Compound	Space group	System	Theory	Calculated electronic band gap [eV]	lab value
BAsO4	F-43m	-	hybrid DFT (HSE06)	6.09	-
Al₂Ta₃Zr	Fmm2	on the lattice of ZrTa3Ga2	HISS	0.00	-
ZnSn₂N	P6₃/mmc	-	vdW-DF-cx	0.00	-
GaInB₂N₄	Amm2	+3.6% uniaxial strain along [010]	DD-RSH-CAM	3.41	-
magnesium nitride	R-3c	-	hybrid DFT (HSE06)	2.32	Mg3N2 (Ia-3): band gap = 2.8 eV
W₂STeSe₂	Cm	-	vdW-DF2	0.53	-
CdTlAsCl₆	P312	-	GW (G0W0@PBEsol)	4.40	-
antiperovskite Ca₃NBi	Pm-3m	-	hybrid DFT (HSE06)	1.06	-
PtSn₂S₃Se₃	P3m1	+2.4% uniaxial strain along [0001], other dimensions held	r2SCAN+rVV10	0.54	-
inverse perovskite lithium barium fluoride	-	-	MS2	7.01	band gap = 9.8 eV
In₂NaRbBr₄	P2/m	on the lattice of KNaIn2Br4	DFT (r2SCAN)	2.42	-
Na₂KCsSe₂	P4mm	-	r2SCAN0	3.84	-